At the PBE level, MoNbN2 in R-3m (on the lattice of ZrNbN2) shows an average distance from each atom to its closest neighbor of 2.250 Å and an average distance from the Mo site to its 6 nearest neighbors of 2.256 Å.
According to LAK, TaTi3Si3Ge in Pmm2 has a DOS within ~0.2 eV of E_F of 0.531 states/eV per atom.
According to PET-OMAD-S (machine-learned potential), Sn3SeTe2 in P-3m1 (remark: without LO-TO splitting) has a highest-frequency Γ mode without LO–TO splitting of 136 1/cm.
According to r2SCAN, cubic antiperovskite Na3OCl has a volume per atom of 18 Å^3/atom. Experiment gives it a volume of 18.18 Å³/atom (diffraction).
At the SevenNet-0 (machine-learned potential) level, Ni2BaP2O8 in R-3, #148 (+0.5% biaxial strain in the (10-10) plane) shows a volume per atom of 13 Å^3/atom. Experimentally, unstrained Ni2BaP2O8 (R-3) has a volume of 11.98 Å³/atom (173 K, diffraction).
According to PBEsol, Sr2PtSO6 in C2/m has an E_f of -1.8 eV/atom.
At the PET-OMAD-S (machine-learned potential) level, Cd3ZnHg2SSe5 in P3m1, #156 shows a C44 of 13.71 GPa, an isotropic Poisson ratio (VRH) of 0.371, a longitudinal sound velocity v_l (polycrystalline) of 3.388 km s⁻¹, a polycrystalline shear wave velocity of 1.536 km s⁻¹ and a Debye temperature Θ_D from the average sound velocity of 172.2 K.
At the r²SCAN+rVV10 level, In2S3 in R-3m, #166 (remark: without LO-TO splitting) shows a highest-frequency Γ mode without LO–TO splitting of 297 1/cm. Experiment gives In2S3 (beta, I41/amd) a highest zone-centre phonon of 368 cm⁻¹ (300 K, Raman).
At the PET-OMAD-S (machine-learned potential) level, high-temperature clinoenstatite (MgSiO3) in C2/c, #15 (-1% uniaxial strain along [010]) shows a strain-induced change in total energy of 0.401 meV atom⁻¹ and a stress along the uniaxial loading direction (positive for tension) of -1.185 GPa.
At the PBE level, Ba2BiSbO6 in R-3 shows a volume per atom of 16 Å^3/atom. When it is measured, the volume is 15.66 Å³/atom (diffraction).
According to PBEsol, Mn3TeO6 in R-3, #148 (+1% uniaxial strain along [11-20]) has a cell parameter along the c axis of 10.65 Å, a mass density of 5.351 g/cm³, an average distance from each atom to its closest neighbor of 1.994 Å, a shortest O–neighbor distance in the first coordination shell of 1.955 Å, a longest O bond length in the first coordination shell of 2.400 Å and an average lateral strain of -0.356 %. When unstrained Mn3TeO6 (Mg3TeO6 type, R-3) is measured, a = 8.875, c = 10.68 Å (X-ray diffraction) and the density is 5.19 g/cm³ (pycnometry).
According to HSE06@PBE, Al3B3N5P in P-6m2 has a calculated direct band gap of 0.499 eV.
According to SCAN, Hf2WTiO8 in Cmm2 has a DOS within ~0.4 eV of E_F of 0.227 states/eV per atom, a spin polarisation near the Fermi level of 87.60 % and a maximum atom-resolved spin moment of 1.176 μ_B.
According to PBE+U, CoSnCs2O3 in Pnma, #62 has a maximum atom-resolved spin moment of 2.580 μ_B.
At the LDA level, CsCl-type CoFe shows a DOS within ~0.2 eV of E_F of 0.830 states/eV per atom, a spin polarisation near the Fermi level of -69.14 % and a maximum atom-resolved spin moment of 2.572 μ_B. In the lab, CoFe (Pm-3m) shows an ordered moment of 3 μB (B2, for Fe, ordered alloy, approximate value, polarised neutron diffraction).
According to GW (G0W0@PBEsol), ilmenite-type SnMgO3 in R-3, #148 has a calculated bandgap energy of 4.9 eV. As measured, SnMgO3 (phase not stated) has an optical gap of 3.38 eV (film, direct allowed, spray-deposited from 1:1 Mg:Sn solution, annealed at 500 C, Tauc plot).
According to PBEsol, Y2GaInN4 in Pm, #6 has a calculated direct band gap of 0.752 eV.
At the PET-OMAD-S (machine-learned potential) level, SrPd5 in P6/mmm (remark: without LO-TO splitting) shows a highest-frequency Γ mode without LO–TO splitting of 254 1/cm.
According to PET-OMat-S (machine-learned potential), MnCuO2 in P-1, #2 (-1.2% biaxial strain in the (100) plane) has a strain-induced change in total energy of 2.759 meV atom⁻¹ and an average in-plane stress (σ_xx + σ_yy)/2 (tensile > 0) of -2.975 GPa.
According to PBE+U, Sr2MnGaO5 in Ima2 has a maximum atom-resolved spin moment of 3.900 μ_B. When it is measured, the ordered moment is 3.16 μB (for Mn, neutron powder diffraction).
At the PBE+U level, Gd5B8Si2 in P4/mbm, #127 shows a maximum atom-resolved spin moment of 6.970 μ_B.
According to PBEsol, Al3As2Sb in P3m1, #156 (-4.5% biaxial strain in the (11-20) plane) has a volume per atom of 24 Å^3/atom.
According to PBEsol, cubic perovskite PbBaO3 has a volume per atom of 16 Å^3/atom. In experiments on PbBaO3 (C2/m), the volume is 15.47 Å³/atom (diffraction).
At the LDA level, CdMgNa2 in P6_3/mmc, #194 (+1.5% uniaxial strain along [1-100]) shows a unit cell dimension a of 5.044 Å, a cell parameter along the c axis of 9.510 Å, a mass density of 2.931 g/cm³, an average distance from each atom to its closest neighbor of 3.011 Å, a shortest Cd–neighbor distance in the first coordination shell of 2.886 Å and a longest Cd bond length in the first coordination shell of 3.369 Å.